Computed values

According to r2SCAN meta-GGA, a neutral vanadium antisite on the Sr site in SrNi2V2O8 (R-3, #148) (52-atom supercell) (remark: doubtful: differences from other cells or methods may come from unequal k-meshes, smearings or other settings) has a maximum atom-resolved spin moment of 2.155 Bohr magnetons. As measured, Fe3Ga (Fm-3m) has an ordered moment of 2.18 μB (for Fe, 298 K, site D). According to r2SCAN meta-GGA, D03 Fe3Ga (Fm-3m) has a maximum atom-resolved spin moment of 2.719 Bohr magnetons. At the SCAN level, Li2FeAlO4 (Pmn21) shows a maximum atom-resolved spin moment of 4.035 Bohr magnetons. According to HSE06 hybrid DFT, a neutral Fe antisite on the Cu site in Sr3Cu2Fe2As4 (P-3m1, #164) (33-atom supercell) has a maximum atom-resolved spin moment of 3.533 Bohr magnetons. At the r2SCAN meta-GGA level, Li2MnSnSe4 (I-4, #82) shows a maximum atom-resolved spin moment of 4.414 Bohr magnetons. According to r2SCAN-L, fluorite plutonium dioxide has a maximum atom-resolved spin moment of 4.131 Bohr magnetons. At the HSE06 hybrid DFT level, substitutional Mg on the Na site (6-fold site) in Fr2Na3I5 (C2/m, #12) (1 out of 9) (remark: doubtful: differences from other cells or methods may come from unequal k-meshes, smearings or other settings) shows a maximum atom-resolved spin moment of 0.183 Bohr magnetons. According to PBEsol+SOC, UMnO4 (Imma, #74) (remark: doubtful: the moment doesn't fit the electron count, so bands are partly filled on this k-mesh) has a maximum atom-resolved spin moment of 4.081 Bohr magnetons and a highest atom-resolved orbital moment mL in absolute value of 0.329 Bohr magnetons. At the SOGGA level, Y2NiF8(110) (C2/m, #12) (t_film = 5.5 Å) shows a maximum atom-resolved spin moment of 1.686 Bohr magnetons. At the r2SCAN meta-GGA level, Mn2AgAuCu2Al2 (P-4m2, #115) shows a maximum atom-resolved spin moment of 3.760 Bohr magnetons. According to r2SCAN meta-GGA, a neutral vacancy on the P sublattice in B6PAs3Sb2 (P3m1, #156) (48-atom supercell) (remark: doubtful: the cell, or its vacuum, may be too small for this result) has a maximum atom-resolved spin moment of 0.414 Bohr magnetons. According to v2-sregTM, K2RuBr6(110) (C2/m, #12) (t_film = 11.7 Å) has a maximum atom-resolved spin moment of 1.470 Bohr magnetons. At the HSE06 hybrid DFT level, Sr2CoCuP2(11-20) (P-6m2, #187) (t_film = 5.9 Å) shows a maximum atom-resolved spin moment of 1.874 Bohr magnetons. According to r2SCAN meta-GGA, N substituting for O (site 2 of 8) in SnGeSi2O8 (Pm) (12.5% N) (remark: doubtful) has a maximum atom-resolved spin moment of 0.605 Bohr magnetons. At the DFT (PBEsol) level, a (100) slab of vanadium(III) oxyfluoride (VOF) (Pnma, #62) (t_film = 10.5 Å) shows a maximum atom-resolved spin moment of 1.711 Bohr magnetons. When LuMnO3 (Pnma) is measured, the ordered moment is 3.37 μB (for Mn, 8 K, neutron powder diffraction). At the r2SCAN+rVV10 level, lutetium manganite (LuMnO3) (Pnma, #62) shows a maximum atom-resolved spin moment of 3.436 Bohr magnetons. At the HSE06 hybrid DFT level, a (0001) slab of EuHg3 (thickness of about 8 Å, with substitution of the outermost Eu by Cd) shows a maximum atom-resolved spin moment of 7.124 Bohr magnetons. At the TASK level, Cs2MoOBr5 (I4mm, #107) shows a maximum atom-resolved spin moment of 1.015 Bohr magnetons. At the HSE06 hybrid DFT level, substitutional S on the F site in cubic rubidium hexafluorotitanate (Fm-3m, #225) (1 out of 24) (remark: doubtful: the result may have an error that comes from the set-up or the analysis) shows a maximum atom-resolved spin moment of 0.680 Bohr magnetons. At the HSE06 hybrid DFT level, CoNi4O8 (C2/m, #12) shows a maximum atom-resolved spin moment of 1.591 Bohr magnetons. According to r2SCAN meta-GGA, the (100) surface of Rb2RuCl5Br (I4mm) (14.1 Å film) has a maximum atom-resolved spin moment of 1.464 Bohr magnetons. According to PBEsol+U, SrCoAsO6(11-20) (P312, #149) (t_film = 7.3 Å) has a maximum atom-resolved spin moment of 1.314 Bohr magnetons. At the DFT-LDA level, CoZnSnO4 (Imma, #74) shows a maximum atom-resolved spin moment of 2.516 Bohr magnetons. At the r2SCAN+rVV10 level, CrAlF6(11-20) (R-3, #148) (t_film = 7.4 Å) shows a maximum atom-resolved spin moment of 2.536 Bohr magnetons.